Task: estimate the PBE result for tetragonal scheelite BiVO₄ (remark: doubtful).
Answer: hole mass (harmonic mean over directions) 1.208 m_e

Q: What does r2SCAN give for Ruddlesden-Popper K₃Ni₂F₇?
A: The largest spin moment on one atom is 1.730 μB.

Q: What does PBE+D3(BJ) give for Sn₃Se₄Te₂ (P-3m1)?
A: The computed band gap is 0.00 eV.

Task: estimate the PET-OMat-S (machine-learned potential) result for TaSi6C7 (R3m) (remark: without LO-TO splitting).
Answer: highest zone-center phonon 876 cm⁻¹

Task: estimate the PBE result for ordered Si₀.₅Ge₀.₅ (Ama2) (+3% shear strain between [001] and [010]) (remark: without LO-TO splitting).
Answer: highest zone-center phonon 462 cm⁻¹
In the lab, Si0.5Ge0.5 (diamond-type random alloy, Fd-3m) shows a highest zone-centre phonon of 490 cm⁻¹ (film, 300 K, Raman scattering).

Q: What does PBE+U give for BaCrNO₅ (Cm)?
A: The lattice constant a is 5.609 Å, the lattice constant b is 15.83 Å, the lattice constant c is 5.971 Å and the β of the conventional cell is 92.90 °.

Q: What does PBEsol give for Li₂SrSiO₄ (P3₁21)?
A: The volume is 11.3 Å³ per atom.

Q: What does rVV10 give for herzenbergite (SnS) (+1.2% biaxial strain in the (100) plane)?
A: The lattice constant a is 11.40 Å, the lattice constant b is 4.113 Å, the lattice constant c is 4.488 Å, the density is 4.757 g/cm³, the mean distance to the nearest neighbour is 2.682 Å and the shortest distance from Sn to its first shell of neighbours is 2.682 Å.
In experiments on SnS (orthorhombic, Pnma), a = 4.329 Å (a, setting, XRD, on the paper's own axes). In experiments on unstrained SnS (Pnma), the density is 5.08 g/cm³ (288 to 298 K).

Task: estimate the PET-OMat-S (machine-learned potential) result for Nb₂CoCuSn₂ (P3m1).
Answer: elastic constant C44 69.70 GPa, Poisson's ratio (Hill average) 0.315, longitudinal speed of sound in a polycrystal 4.765 km/s, transverse speed of sound in a polycrystal 2.475 km/s and elastic Debye temperature 319.2 K

Task: estimate the PBE result for BaSrHf₂O₆ (Pmm2).
Answer: formation energy -3.43 eV per atom

Q: What does rev-vdW-DF2 give for Ge2InSbTe5 (R3m)?
A: The volume is 30.1 Å³ per atom.

Task: estimate the SevenNet-l3i5 (machine-learned potential) result for TlBiS2 (R-3m) (remark: without LO-TO splitting).
Answer: highest zone-center phonon 225 cm⁻¹